Simulation summary

Formula	Symmetry	Case	measured	Method	Remark	Result
Heusler LiPd2Ge	Fm-3m, No. 225	-	a = 6.008 Å (Heusler L21, 300 K, powder XRD)	r²SCAN	the lattice has imaginary phonons at 295 K in one or more functionals	unit-cell edge length a 6.025 Å
a rearranged form of fluorinated rutile TiO2(110), with terminal F and bridging F, after adsorbing 0.9 HF per nm²	-	1.15 nm² cell	-	r²SCAN+rVV10	sensitive to the slab's thickness	E_HOMO of the slab's top half (vs. vacuum level) -9.09 eV; lowest unoccupied state in the upper half of the slab, referenced to the vacuum level -6.16 eV
4H-SiC	-	C-on-Si antisite defect complexed with the H interstitial, 4H polytype, charge -1, Cs symmetry, atom: the defect's H, with 1 C as neighbours	-	r²SCAN	-	largest principal self-force constant with all other atoms frozen 23.3 eV/Å²; self-force constant along the middle principal axis with the rest of the lattice frozen 6.59 eV/Å²; on-site force constant along the softest direction (all other atoms fixed) 6.41 eV/Å²; E_ZP(H) − E_ZP(D) in the harmonic approximation 92 meV
gaseous Ga3(NMe2)3H6	-	from the crystal with space group P21/c, 4 formula units per primitive cell	-	rev-vdW-DF2	-	permanent electric dipole moment (μ) 2.81 D; lowest normal-mode frequency (harmonic) 58 cm^-1; mean Ga–N bond distance 2.028 Å
MgCl2(10-14)	-	ligand transfer Cl* + Hacac → acac* + HCl, which hands acac to a top Mg atom (originally bonded to 5 Cl), cell area 1.56 nm²	-	r²SCAN+rVV10	the saddle may be that of another motion	Bader atomic charge of the reacting chlorine atom in the transition-state structure -0.34 e; Bader atomic charge of the reacting hydrogen atom in the transition-state structure 0.34 e; Bader atomic charge of the reacting oxygen atom in the transition-state structure -1.33 e
a proton bound to O at the 180° domain wall on (11-20) in R3c LiNbO3	-	the Y wall, charge +1, defect at (0.875, 0.25, 0.625) of the non-polar parent's rhombohedral cell, one defect per 82 Å² of wall	-	HSE06 on r²SCAN+rVV10 geometries	not checked against measurements	barrier to domain-wall motion in the defect-free reference, same wall area 0.219 eV
the reaction CF2* → CF* + F* on Ir(211)	-	-	-	harmonic transition-state theory on optB88-vdW//rev-vdW-DF2	the same calculation in rev-vdW-DF2 missed its lab check on barriers	log10 k_fwd (s⁻¹) at 200 °C 5.8; log10 k_fwd (s⁻¹) at 300 °C 7.0; log10 k_fwd (s⁻¹) at 400 °C 7.8; log10 of the reverse rate constant in s⁻¹ at 300 °C, per site at unit coverages 1.7
polar orthorhombic (Pca21) HfO2 with Ba on 3.12% of the cation sites and compensating vacancies on 1.56% of the O sites	-	(111) film, -3% biaxial strain, one Hf31BaO63 SQS	-	r²SCAN+rVV10	not checked against measurements	direction-averaged clamped-strain static permittivity 20.2; film k value (static, out-of-plane, fixed strain) 22.2; one third of the trace of the optical dielectric tensor 4.75; static dielectric constant along the long a axis at fixed strain 17.9; constant-strain static dielectric constant, b-axis component 20.2; static dielectric constant along the polar c axis at fixed strain 22.5
Cl-covered Si0.5Ge0.5(100)-(2×1) in which both atoms of every dimer carry one Cl each	-	SiH2Cl2 adsorbed, supercell area of 1.22 nm²	-	ωB97M-V//r²SCAN+rVV10	not checked against measurements; one random arrangement of the alloy	energy of molecular adsorption, with negative values meaning bound -0.28 eV
MoO2(C2H5)I* → MoO2I* + C2H5* on Mo(110)	-	-	-	optB88-vdW//rev-vdW-DF2	the same calculation in rev-vdW-DF2 missed its lab check	E_a from the adsorbed reactant 0.42 eV
gas-phase dissociation SiCl3(NHMe) → SiCl3 + NHMe	-	-	-	CCSD(T)//ωB97X-D3(BJ)	not checked against measurements	bond dissociation energy at 0 K 4.51 eV
cubic Si	Fd-3m, No. 227	Nb substituting for Si at the vacancy-type Frank partial dislocation, Burgers vector 1/3⟨111⟩, line along ⟨110⟩, fault plane (111), core structure: 5/7 ring, with every atom fourfold, one defect per 15.4 Å of line	-	HSE06 on r²SCAN geometries	the same calculation in r2SCAN missed its lab check	segregation energy to the dislocation for charge state 0, sign chosen so that positive means attraction 2.27 eV; segregation energy to the dislocation for charge state +1, sign chosen so that positive means attraction 2.17 eV
gas-phase reaction GaBr3(OMe2) → GaBr3 + Me2O	-	-	-	a collision-limit estimate on PBE0-D3(BJ)	not checked against measurements	log10 of the upper limit to the high-pressure-limit rate constant (s⁻¹) at 200 °C 8.3; log10 of the upper limit to the high-pressure-limit rate constant (s⁻¹) at 300 °C 10.0; log10 of the upper limit to the high-pressure-limit rate constant (s⁻¹) at 400 °C 11.2
bare a-InGaZnO4	-	C atom (bonded to H, 2 C and Ru; one of 10 alike) of intact adsorbed RuCp2, θ = 0.86 nm⁻²	-	HSE06 ΔSCF on r²SCAN+rVV10 geometries	its lab check passed, but had no case like this; one small patch, and a learned potential made the glass; a bond of the surface opens	C 1s binding energy (referenced to the vacuum level of the adsorbate-free surface, calibrated to one measured line) 291.42 eV
amorphous indium gallium oxide with an atomic In:Ga ratio of 3:1	-	O atom (bonded to 1 In and 2 Ga; 3.18 Å from the defect) at an O vacancy holding one H (charge +1; as H on metal; the missing O was bonded to 3 In and 1 Ga; nearest metals In at 2.1 Å, In at 2.4 Å, In at 2.5 Å, Ga at 3.2 Å and Ga at 3.4 Å)	-	r²SCAN	such values missed their lab check; a learned potential made the glass; includes a lasting rearrangement of the glass	¹⁷O quadrupole coupling constant (C_Q) 5.61 MHz; η_Q 0.39
rock-salt-structured MgO with Mg-site Be substitution (4 in 16 f.u.)	-	one special quasirandom structure, (001) epitaxial film, biaxial misfit strain +2%, P1	-	GGA-PBEsol	not checked against measurements	strain energy with respect to the stress-free structure 10.2 meV per formula unit; average in-plane stress (tensile positive) 4.3 GPa